First-principles data

Calculations on B1 O3 P1 Sr3 in P6_3/mmc, hexagonal with DFT-r2SCAN yield a unit-cell edge length a of 5.262 Å, a c lattice constant of 12.74 Å, a ρ_calc of 3.833 g/cc and an average nearest-neighbor distance of 2.047 Å. In the lab, it shows a = 5.259, c = 12.706 Å (diffraction). With DFT-r2SCAN, we obtain for Au1 Cu2 Zn1 in I-4m2, tetragonal a unit-cell edge length a of 3.780 Å, a c lattice constant of 7.576 Å, a ρ_calc of 11.95 g/cc and an average nearest-neighbor distance of 2.673 Å. With DFT-PBEsol, we obtain for MnS in Cmc21 a unit-cell edge length a of 3.813 Å, a unit-cell parameter b of 6.411 Å, a c lattice constant of 6.319 Å, a ρ_calc of 3.741 g/cc and an average nearest-neighbor distance of 2.314 Å. Experiment gives MnS (Fm-3m) a density of 3990 kg/m³ (298 K). Calculations on Cl1 H2 Se1 in P1, triclinic (under 4 GPa) with rVV10 yield a unit-cell edge length a of 3.656 Å, a unit-cell parameter b of 5.648 Å, a c lattice constant of 6.721 Å, a ρ_calc of 3.146 g/cc, an average nearest-neighbor distance of 1.419 Å and a smallest first-neighbour distance of chlorine of 1.342 Å. With DFT-HSE06, we obtain for O6 Ru1 Sr1 Te1 in P312, trigonal (-2.4% strain applied along the [0001] axis) a unit-cell edge length a of 5.238 Å, a c lattice constant of 5.252 Å, a ρ_calc of 5.486 g/cc, an average nearest-neighbor distance of 2.001 Å, a smallest first-neighbour distance of ruthenium of 1.986 Å and a first-shell Ru bond distance (max.) of 1.986 Å. Calculations on Al1 Co1 Si1 in P2_1/m, monoclinic with DFT-r2SCAN yield a unit-cell edge length a of 4.537 Å, a unit-cell parameter b of 3.866 Å, a c lattice constant of 4.837 Å, a ρ_calc of 4.710 g/cc, an average nearest-neighbor distance of 2.301 Å and a lattice parameter β (conventional cell) of 108.7 °. With DFT-r2SCAN, we obtain for ordered LaOCl0.5I0.5 in P4mm, tetragonal a unit-cell edge length a of 4.125 Å, a c lattice constant of 8.165 Å, a ρ_calc of 5.644 g/cc and an average nearest-neighbor distance of 2.699 Å. With DFT-r2SCAN, we obtain for Al1 B4 N5 in I-4, tetragonal (+3% (001) biaxial strain) a unit-cell edge length a of 6.123 Å, a c lattice constant of 3.722 Å, a ρ_calc of 3.338 g/cc, an average nearest-neighbor distance of 1.621 Å, a smallest first-neighbour distance of boron of 1.593 Å and a first-shell B bond distance (max.) of 1.642 Å. With DFT-r2SCAN, we obtain for Al5 As4 Bi3 In2 in R3m, rhombohedral (-0.8% strain applied along the [1-100] axis) a unit-cell edge length a of 4.274 Å, a c lattice constant of 74.30 Å, a ρ_calc of 5.443 g/cc, an average nearest-neighbor distance of 2.563 Å, a smallest first-neighbour distance of aluminum of 2.462 Å and a first-shell Al bond distance (max.) of 2.731 Å. With DFT-PBEsol, we obtain for Cu2 Ni1 Zn1 in P4/mmm, tetragonal a unit-cell edge length a of 3.542 Å, a c lattice constant of 3.646 Å, a ρ_calc of 9.116 g/cc and an average nearest-neighbor distance of 2.505 Å. In the lab, it shows a = 3.635, c = 3.635 Å (diffraction). With DFT-PBEsol, we obtain for wurtzite InN in P63mc a unit-cell edge length a of 3.539 Å, a c lattice constant of 5.716 Å, a ρ_calc of 6.901 g/cc, an average nearest-neighbor distance of 2.157 Å, a smallest first-neighbour distance of nitrogen of 2.157 Å and a first-shell N bond distance (max.) of 2.166 Å. Experiment gives InN (P63mc) a = 3.545 Å (300 K) and a density of 6.88 g/cm³ (hexagonal, 298 K). With DFT-HSE06, we obtain for ordered Sc0.5Ga0.25Al0.25N in P4/mmm, tetragonal (under 7.5 GPa) a unit-cell edge length a of 3.037 Å, a c lattice constant of 8.617 Å, a ρ_calc of 5.070 g/cc, an average nearest-neighbor distance of 2.117 Å, a smallest first-neighbour distance of nitrogen of 2.087 Å and a first-shell N bond distance (max.) of 2.222 Å. Calculations on F1 N1 S1 in P-42_1c, tetragonal with r2SCAN+D3(BJ) yield a unit-cell edge length a of 9.090 Å, a c lattice constant of 4.183 Å, a ρ_calc of 2.501 g/cc, an average nearest-neighbor distance of 1.576 Å, a smallest first-neighbour distance of sulfur of 1.546 Å and a first-shell S bond distance (max.) of 1.654 Å. When F1 N1 S1 (P-421c) is measured, a = 9.193, c = 4.299 Å (structure refinement) and the density is 2.326 g/cm³. With DFT-r2SCAN, we obtain for Ba6ZrS8 in Fm-3m a unit-cell edge length a of 12.58 Å, a ρ_calc of 3.909 g/cc, an average nearest-neighbor distance of 2.908 Å and an average S nearest-neighbor distance of 2.764 Å. With DFT-r2SCAN, we obtain for Ra1 S1 Sr1 Te1 in R3m, rhombohedral (+3% strain applied along the [0001] axis) a unit-cell edge length a of 4.644 Å, a c lattice constant of 23.95 Å, a ρ_calc of 5.269 g/cc, an average nearest-neighbor distance of 3.250 Å, a smallest first-neighbour distance of strontium of 3.170 Å and a first-shell Sr bond distance (max.) of 3.342 Å. With DFT-r2SCAN, we obtain for N1 P1 Y10 in P2/m, monoclinic (+3% (001) biaxial strain) a unit-cell edge length a of 6.601 Å, a unit-cell parameter b of 3.752 Å, a c lattice constant of 15.02 Å, a ρ_calc of 4.218 g/cc, an average nearest-neighbor distance of 3.057 Å and a smallest first-neighbour distance of yttrium of 2.456 Å.